{"compound": "Ti₃TaCo₈", "space_group": "R3m", "method": "PET-OMat-S (machine-learned potential)", "lowest Γ-point phonon frequency excluding acoustic modes (imaginary reported as negative) [cm^-1]": 33.82}
{"compound": "AlB₆N₄P₃", "space_group": "Cm", "method": "GFN1-xTB (tight binding)", "lowest Γ-point phonon frequency excluding acoustic modes (imaginary reported as negative) [cm^-1]": 86.22}
{"compound": "InGaAsBi", "space_group": "Pmm2", "method": "DFT-PBEsol", "formation enthalpy [eV/atom]": -0.04}
{"compound": "ZnScAlO₄", "space_group": "R3m", "method": "MACE-MPA-0+D3(BJ) (machine-learned potential)", "lowest Γ-point phonon frequency excluding acoustic modes (imaginary reported as negative) [cm^-1]": 91.74}
{"compound": "paraelectric LiNbO3", "space_group": "R-3c", "system": "at 20 GPa", "method": "DFT-PBE", "lattice parameter a [Å]": 5.051, "c-axis lattice parameter [Å]": 13.26, "ρ [g cm⁻³]": 5.029, "average nearest-neighbour interatomic distance [Å]": 1.863, "shortest Nb nearest-neighbour distance [Å]": 1.953, "longest Nb–neighbour distance in the first coordination sphere [Å]": 1.953, "experiment": "LiNbO3 (R-3c) at ambient pressure: a = 5.138, c = 13.499 Å (diffraction); LiNbO3 (trigonal, R3c) at ambient pressure: density 4.64 g/cm³ (X-ray density)"}
{"compound": "D019 Fe3Sn", "space_group": "P63/mmc", "system": "-0.5% biaxial strain in the (0001) plane", "method": "DFT-PBE", "lattice parameter a [Å]": 5.436, "c-axis lattice parameter [Å]": 4.326, "ρ [g cm⁻³]": 8.586, "average nearest-neighbour interatomic distance [Å]": 2.530, "shortest Sn nearest-neighbour distance [Å]": 2.722, "longest Sn–neighbour distance in the first coordination sphere [Å]": 2.760, "experiment": "unstrained Fe3Sn (D0_19, P63/mmc): a = 5.44, c = 4.36 Å (oxygen-stabilised phase)"}
{"compound": "monoclinic HfO2", "space_group": "P21/c", "method": "DFT-PBE", "average electron effective mass [m_e]": 1.29}
{"compound": "Ca₂NI", "space_group": "R3̄m", "system": "uniaxial [112̄0] strain of -1%", "method": "PBEsol+D3(BJ)", "strain-induced change in total energy [meV/atom]": 0.799, "uniaxial normal stress (compression negative) [GPa]": -1.220}
{"compound": "CoMo₃", "space_group": "Immm", "system": "at the lattice parameters of WMo₃", "method": "DFT-PBEsol", "average nearest-neighbour interatomic distance [Å]": 2.678, "average distance from the Co site to its 8 nearest neighbors [Å]": 2.744}
{"compound": "BaHfSn₂O₇", "space_group": "Imma", "method": "DFT-PBEsol", "mean atomic volume [Å^3/atom]": 13.3}
{"compound": "Eu₂IrZn₃", "space_group": "P6₃/mmc", "method": "PBE+U", "largest on-site spin moment [μB]": 6.750}
{"compound": "TiS₂ (titanium disulfide)", "system": "freestanding sheet", "method": "DFT-PBE", "mean 2D Young's modulus [N/m]": 69.26}
{"compound": "HfZr₄Ti₃Si₈", "space_group": "Pm", "system": "(001) biaxial strain, ε = +0.75%", "method": "WC", "electronic DOS in a window of about ±0.4 eV centered on the Fermi energy [states/eV per atom]": 0.372}
{"compound": "NaLaHf₂O₆", "space_group": "I4̄2m", "method": "mBJ", "calculated bandgap energy [eV]": 4.18}
{"compound": "CoAl3", "space_group": "P4/mmm", "method": "EAM (force field)", "mean atomic volume [Å^3/atom]": 15.8}
{"compound": "Pt₃Ni₄", "space_group": "Cm", "system": "ferromagnetically ordered", "method": "DFT-PBE", "mean atomic volume [Å^3/atom]": 13.1}